Calculated properties

Crystal	Space group	System	Theory	Remark	Result	lab value
Sc2GeSiO7	Cm	-	r2SCAN meta-GGA	-	energy of formation -3.1 eV per atom	-
In3GaTeSe3	P3m1	-	PBE+D3(BJ)	-	bulk modulus 28 GPa	-
Ga2SeS	C2/m	ultrathin sheet, 2 monolayers	r²SCAN+rVV10	-	electron affinity 3.7 eV	-
SrZrO3	Pnma	(100) surface, 8.7 Å film	WC	doubtful: it includes the strain energy of another functional's geometry	surface energy 1.2 J/m²	-
Ga3NAs2	I-4m2	(100) facet, 7.6 Å thick film	DFT (PBE)	-	computed band gap 0.0 eV	-
trigonal Te	-	neutral O interstitial, 27-atom cell, chemical potentials of the pure elements	PBE+D3(BJ)	doubtful	defect formation energy -0.7 eV	-
Nb4N5	I4/m	(001) facet, 8.6 Å thick film	DFT (PBE)	-	computed band gap 0.0 eV	-
CdZnTe2	P3m1	(11-20) facet, 6.8 Å thick film	DFT (PBE)	-	mean distance to the nearest neighbour 2.673 Å; distance between the film's outermost nuclei 5.003 Å; shortest distance between two atoms 2.600 Å	-
inverse perovskite Ba3PbO	-	-	DFT (PBE)	-	volume 34 Å³ per atom	volume = 32.54 Å³/atom (diffraction)
6H-SiC	P63mc	neutral Cu interstitial, 48-atom cell	WC	doubtful	net spin moment of the cell 0.225 μB; largest spin moment on one atom 0.011 μB	-
chalcopyrite CuGaTe2	I-42d	neutral Te-on-Cu antisite, 32-atom cell	DFT (PBE)	-	mean outward shift of the defect site's first shell of neighbours 0.333 Å; largest shift of a host atom 1.294 Å	-
rutile VO2	-	(001) facet, 5.7 Å thick film	DFT-LDA	-	net moment 0.3 μB per atom	-
Sc2AlN3	Cmcm	-	DFT-LDA	-	energy of formation -2.0 eV per atom	-
Ta2O5	Cmmm	(010) facet, 19.5 Å thick film	DFT (PBEsol)	-	surface energy 0.8 J/m²	-
Sr3Ca5In2Bi2	Fmm2	-	r2SCAN meta-GGA	-	energy of formation -0.6 eV per atom	-
W6C5	C2/m	(110) surface, 4.4 Å film	DFT (PBEsol)	-	work function 4.3 eV	-
HfTiN2	P4/mmm	(110) facet, 11.1 Å thick film	DFT (PBEsol)	-	work function 2.6 eV	-
NiFe	Pmma	(001) facet, 4.3 Å thick film	DFT (PBEsol)	-	density of states within about 0.2 eV of the Fermi level 0.691 states/eV per atom; spin polarisation near the Fermi level -50.74 %; largest spin moment on one atom 2.813 μB	-
ZrTi2N3	Immm	(010) surface, 4.4 Å film	DFT (PBEsol)	-	surface energy 1.5 J/m²	-
Cu2AlGaS4	I-4	neutral Cu-on-Al antisite, 32-atom cell	r2SCAN meta-GGA	doubtful: the moment doesn't fit the electron count, so bands are partly filled on this k-mesh	computed widest gap near the Fermi level 1.626 eV; computed gap between filled and empty levels 0.000 eV	-
Ir3NiPt2Cu3	P31m	-	PET-OMat-S (machine-learned potential)	-	shear modulus (Hill average) 93.10 GPa; Young's modulus (Hill average) 245.2 GPa; highest zone-centre vibration of the computed cell 233.8 cm⁻¹; energy of mixing from IrNiCu and IrPtCu in the P3m1 structure -12.31 meV/atom; Poisson's ratio (Hill average) 0.317; longitudinal speed of sound in a polycrystal 4.601 km/s	-
W2NiAl5	P4/mmm	-	DFT (PBE)	-	largest spin moment on one atom 0.230 μB	-
Ni2InSn	Fm-3m	(110) facet, 9.0 Å thick film	DFT (PBE)	-	work function 4.4 eV	-
θ-Al2O3	-	(110) facet, 11.4 Å thick film	DFT (PBE)	-	electron affinity 3.1 eV	Al2O3 (phase not stated): electron affinity = 1.35 eV
Sb2SeTe2	R3m	ultrathin sheet, 2 monolayers	HSE06@PBE	-	computed band gap 0.6 eV	bulk Sb2SeTe2 (alloy, R-3m): band gap = 0.42 eV (98 K, FTIR)
SnGe	F-43m	-	DFT (PBEsol)	-	density of states within about 0.4 eV of the Fermi level 0.058 states/eV per atom	-
ε-Ag3Sn	Pmmn	-	DFT (PBEsol)	-	lattice constant a 4.766 Å; lattice constant b 5.966 Å; lattice constant c 5.109 Å	a = 4.78, b = 5.968, c = 5.184 Å (diffraction, on the paper's own axes)
IrPtSi2	Pmc21	-	DFT-LDA	doubtful: it includes the strain energy of another functional's geometry	energy of formation -0.8 eV per atom	-
CdHg5S6	P31m	-	rev-vdW-DF2	-	volume 27 Å³ per atom	-
MoSi2-type Hf2Cu	I4/mmm	Zr-for-Hf substitution, 5.56% Zr doping, -0.8% biaxial strain in the (001) plane	r2SCAN meta-GGA	-	density of states within about 0.4 eV of the Fermi level 0.508 states/eV per atom	-
SnSi2Ge3	Imm2	(010) surface, 12.1 Å film, hydrogen-capped	HSE06@PBE	-	computed smallest direct gap 1.167 eV	-
MoSe2	P63/mmc	Fe-for-Mo substitution, doped at 1 in 8, biaxially strained by -2% in the (0001) plane	PBE+D3(BJ)	-	lattice constant a 3.213 Å; lattice constant c 12.78 Å; mean distance from the doped site to its 6 nearest neighbours 2.445 Å; change in volume per atom -0.357 %	-